Calculated properties

GaInSe₂, ultrathin sheet
functional: DFT-PBEsol
remark: doubtful
CBM depth below vacuum: 4.21 eV

chalcopyrite ZnSiAs2 (I-42d), -1% biaxial strain in the (001) plane
functional: DFT-PBEsol
remark: doubtful
low-frequency dielectric constant: 14.4

10H-SiC (P3m1)
functional: SevenNet-0 (machine-learned potential)
volume: 10.5 Å^3/atom
measured: volume 10.34 Å³/atom (diffraction)

BaSrTi2O6 (Amm2)
functional: r²SCAN+rVV10
calculated band gap: 2.39 eV
measured: BaSrTi2O6 (alloy, Pm-3m): band gap 3.46 eV (film, optical absorption edge)

BiSb₃Te₆ (R3m), +2.4% [1-100] uniaxial strain
functional: PBE+D3(BJ)
mean lateral strain ε_lat: -0.785 %

fcc Ir (Fm-3m)
functional: GFN1-xTB (tight binding)
GH: 112.3 GPa
VRH Young's modulus: 286.8 GPa
elastic stiffness coefficient c11: 356.7 GPa
elastic stiffness coefficient c12: 143.1 GPa
elastic stiffness coefficient c44: 116.1 GPa
νH: 0.277
measured: shear modulus 209 GPa (polycrystal, 298 K), Young's modulus 524 GPa (bulk value), C11 580 GPa (fcc, 298 K), C12 242 GPa (single crystal, 300 K), C44 270 GPa (0 K), Poisson's ratio 0.26

SnNiAg₂ (Fm-3m)
functional: DFT-PBE
volume: 17.3 Å^3/atom

ReW₂O₉ (Cmmm)
functional: AM05
density of states N(E) averaged over approximately EF ± 0.4 eV: 0.132 states/eV per atom